At the PET-OMAD-S (machine-learned potential) level, the (10-10) surface of PdAu (R-3m) (film thickness 5.7 Å) shows a specific surface energy of 1.51 J/m^2. When KCaCO3F (P-6m2) is measured, a = 5.101, c = 4.455 Å (295 K, diffraction). At the DFT (PBE) level, KCaCO3F (P-6m2) shows a cell parameter a of 5.160 angstrom, a unit-cell parameter c of 4.502 angstrom, a mass per unit volume of 2.530 g/cm^3, an average nearest-neighbor distance ⟨dNN⟩ of 1.785 angstrom and a shortest interatomic contact of 1.295 angstrom. According to RPBE, a nanosheet of AlN has an E_vac − E_VBM of 5.19 eV. According to DFT (PBE), the (001) surface of LuTaO4 (P2/c) (film thickness 7.9 Å) has a calculated Eg (direct) of 3.235 eV.